tin monoselenide (I4/m) by DFT-r2SCAN -> V/N 34.1 A^3/atom; vs expt.: SnSe (Fm-3m): volume 27.27 Å³/atom (diffraction)
BaP$_2$O$_4$H$_4$ (Ccce), +1% uniaxial strain along [001] by BLYP+D3(BJ) (remark: doubtful: it relaxed to a cell whose proportions differ from the given one's by over 8%) -> average electron effective mass 0.58 m₀
Sc$_2$Ag$_2$Te$_3$Se (Pc) by PET-OMAD-S (machine-learned potential) -> compression modulus 34 GPa
VCoGe (vanadium cobalt germanide) (F$\bar{4}$3m) by AM05 -> calculated bandgap energy 0.67 eV
Lu2NbVO8 (C2), at 4.5 GPa by DFT-r2SCAN -> median of the optical transition energies 7.683 eV
Al$_3$Ga$_2$N$_4$P (I$\bar{4}$m2) by PET-OMAD-S (machine-learned potential) -> formation energy per atom -0.95 eV atom⁻¹
YPo (P6$_3$/mmc) by DFT-r2SCAN (remark: doubtful) -> mean magnitude of the group velocity on the Fermi surface 4.031 10⁵ m/s
CaSr$_2$NP (Imma) by BLYP+D3 -> orientationally averaged effective hole mass (harmonic average) 0.349 m₀
IrTeF (P3m1) by DD-PBE0 -> calculated bandgap energy 1.29 eV
zinc sulphide (P4$_2$/mnm) by PET-OMat-S (machine-learned potential) -> compression modulus 64 GPa; vs expt.: ZnS (cubic ZnS type, F-43m): bulk modulus 76 GPa (mean cation polyhedral modulus, equals crystal's by symmetry)
BaNiPb$_3$ intermetallic (I4mm) by DFT-PBEsol -> formation energy per atom -0.33 eV atom⁻¹
Ba$_2$PdCu$_3$Ga$_4$ intermetallic (P$\bar{4}$m2) by DFT-r2SCAN -> mass per unit volume 6.680 g/cm³, ⟨d$_{NN}$⟩ 2.692 Å, length of lattice vector a 4.386 Å, lattice parameter c 10.99 Å, avg. 1NN shell distance (Cu site) 2.589 Å
GaAl$_3$As$_4$ (gallium aluminum arsenide) (P$\bar{4}$3m) by GLLB-SC -> calculated direct gap E$_g$,dir 2.061 eV; vs expt.: Ga0.25Al0.75As (alloy, F-43m): smallest direct gap 2.42 eV (300 K, Schottky barrier photoresponse)
Sr$_2$Cu$_2$Al intermetallic (R$\bar{3}$m), +2.4% biaxial strain in the (0001) plane by OFR2 -> mean density of states in a window of roughly ±0.2 eV centred on E$_F$ 0.687 states/eV per atom
SrCaMgH$_6$ (strontium calcium magnesium hydride) (P3m1) by N12 -> V/N 10.8 A^3/atom
C$_{12}$H$_{12}$O$_4$ (C2/m) by r2SCAN+D3(BJ) -> V/N 8.5 A^3/atom; vs expt.: volume 9.20 Å³/atom (293 K, diffraction)
Mn$_2$FeCo$_4$Ni$_5$ intermetallic (Pmm2) by DFT-PBEsol -> mean density of states in a window of roughly ±0.4 eV centred on E$_F$ 1.250 states/eV per atom, electron spin polarization in an energy window around E$_F$ 5.31 %, largest atomic spin magnetic moment 2.768 μ_B
IrWO$_4$ (iridium tungsten oxide) (I4$_1$md) by DFT-r2SCAN -> V/N 11.2 A^3/atom
Mg5Ru4In (P4/mmm) by PET-OMat-S (machine-learned potential) -> formation energy per atom 0.16 eV atom⁻¹
HfTa$_2$Ge$_2$ (hafnium tantalum germanide) (P4/mbm), +2% uniaxial strain along [110] by DFT-PBEsol -> mean density of states in a window of roughly ±0.2 eV centred on E$_F$ 0.291 states/eV per atom, E$_{strain}$ 5.054 meV/atom, uniaxial normal stress (compression negative) 4.610 GPa
C$_{16}$H$_{10}$HgN$_4$O$_2$ (P$\bar{1}$), at 4 GPa by rVV10 -> V/N 8.9 A^3/atom; vs expt.: C16H10HgN4O2 (P-1) at ambient pressure: volume 10.44 Å³/atom (85 K, diffraction)
HBr phase III (Cmc21), -1.2% biaxial strain in the (001) plane by DFT-r2SCAN -> orientationally averaged effective hole mass (harmonic average) 1.157 m₀
Al4B3P7 (Imm2) by r2SCAN+rVV10 -> average electron effective mass 0.35 m₀
Sc$_2$OsAg intermetallic (P4/mmm) by TM (remark: doubtful: it includes the strain energy of another functional's geometry) -> formation energy per atom -0.36 eV atom⁻¹